DFT results

Ni2O3 (R-3c) by r²SCAN → total magnetic moment per atom 0.80 μB/atom
LiEuP (P63/mmc) by r2SCAN+rVV10 → largest atom-resolved magnetic moment 6.83 Bohr magnetons, μ_0M_s 1.34 T, magnitude of the spin polarization at the Fermi level 100 %, energy by which FM order is favored over the best competing order 21 meV per magnetic atom
Ag2Cu2O3 (I41/amd) by r²SCAN → E_f -0.51 eV atom⁻¹
TaTeSe (P-3m1) by r2SCAN+D4 → E_f -0.66 eV atom⁻¹
Tl2MgO4 (Imma) by r²SCAN → optical dielectric constant calculated with r2SCAN 6.54
Li3FeSe2I2 (Pmc21) by r2SCAN+rVV10 → V/N 26.6 Å³/atom
BaFeAs (P4/nmm) by the learned potential PET-OMATPES, at its own relaxed structure and not DFT's → MLIP-relaxed volume 24.82 Å³/atom, E_f (MLIP energies, MLIP-relaxed geometries) -0.559 eV atom⁻¹, MLIP energy above competing phases (MLIP-relaxed structures) 340 meV atom⁻¹
Cu2BeTiS4 (P-42m) by DD-r2SCANH with spin-orbit coupling → lowest direct band-to-band transition energy minus band gap in DD-r2SCANH 0.53 eV
GdFe2Ni3 (P6/mmm) by PBE → D_calc 8.63 g/cc, E_compound − E_competing phases 66 meV atom⁻¹, E_coh 4.82 eV atom⁻¹, DOS(E_F) 0.80 per eV per atom
TlYTe2 (R-3m) by HSE06 → theoretical VBM–CBM gap 1.15 eV
Co2F3 (R-3c), start: HSE06 by spin-polarised G0W0@HSE06 → height of the lowest empty d state above the conduction band bottom from one-shot GW on top of HSE06 1.50 eV
CaNiN (P42/mmc) by r2SCAN+rVV10 → D_calc 4.32 g/cc, E_coh 4.76 eV atom⁻¹
α-CsCl (Pm-3m) by PBEsol → degree of cancellation of the positive part of the thermal expansion by negative-γ phonon modes at room temperature with the PBEsol functional 0.0 %
Sr2ScSbO6 (P21/c) by G0W0@r2SCAN (with r2SCAN's spin-orbit coupling added) → theoretical G0W0+SOC direct band gap 6.58 eV, theoretical G0W0+SOC direct–fundamental gap difference 0.00 eV
Pt2Te3 (R-3m) by optB86b-vdW → V/N 26.0 Å³/atom; vs experiment: volume 23.54 Å³/atom (diffraction)
Lu8B18O27Cl24 (R3) by r2SCAN+rVV10 → total magnetic moment per atom 0.00 μB/atom